HSE06 hybrid DFT gives Cs2PbSnI6 (P-3m1) a calculated Eg^dir of 3.20 eV and a crystal density of 4.48 g/cm^3. In the lab, Cs2PbSnI6 (alloy, Pnma) shows a band gap of 1.35 eV (film, optical absorption onset).

DFT (r2SCAN) predicts that cobaltous chromate (CoCrO4) (Cmcm, no. 63) (start: r²SCAN) has a band gap of the r2SCAN starting point for G0W0 of 0.90 eV.

r2SCAN meta-GGA gives CdClF (P4/nmm, no. 129) an E_form of -1.86 eV/atom.

DFT (PBE) predicts that LiSc4Sn3 (P-6c2, no. 188) has a crystal density of 4.90 g/cm^3, an E_coh per atom of 4.03 eV/atom and an electronic density of states at the Fermi level N(EF) of 0.67 per eV per atom.

HSEsol predicts that NaLi2GaP2 (I-42d, no. 122) has an E_form of -0.59 eV/atom.

r2SCAN+D4 gives Y3BiSe2S4 (P21/m, no. 11) a crystal density of 4.47 g/cm^3 and a signed distance to the hull of all other phases (positive above) of 79 meV per atom.

DFT (PBE) gives CeNi2Sb2 (P4/nmm) a highest magnetic moment on any atom of 0.77 μ_B, a volume magnetization μ0M of 0.00 T, a spin polarization ratio at the Fermi energy (absolute value) of 0.0 % and an energy change from FM to the most stable non-FM ordering of -6 meV per magnetic atom.

HSE06 hybrid DFT gives MgAgAs-type LuNiSb a calculated Eg^dir of 1.48 eV.

HSE06 hybrid DFT gives Li5CuO4 (C2/m, no. 12) a calculated Eg^dir of 1.61 eV.

HSE06 hybrid DFT predicts that lithiated spinel lithium cobalt dioxide has a calculated energy gap of 4.36 eV.

r2SCAN meta-GGA predicts that Na5N8 (I4/mmm) has a V/N of 14.1 Å³ per atom.

AFQMC on cohesion (against r2SCAN) gives TeSeO6 (R-3, no. 148) a change in cohesive energy on going from DFT to auxiliary-field QMC of -0.06 eV/atom.

r2SCAN+U+rVV10 predicts that MgMnCl4 (Fdd2) has a maximum altermagnetic spin splitting of 0.36 eV, an average altermagnetic spin splitting of 0.060 eV and an energy by which the lowest altermagnetic ordering is favored over its best non-AM competitor of 3.1 meV per magnetic atom.

r2SCAN+rVV10 predicts that PdPt2I6 (P-1, no. 2) has a V/N of 32.2 Å³ per atom.

r2SCAN+U gives Ni2CrO5 (I41/amd) an E_form of -1.41 eV/atom.

DFT (PBE) gives spinel cadmium aluminum oxide a V/N of 10.8 Å³ per atom.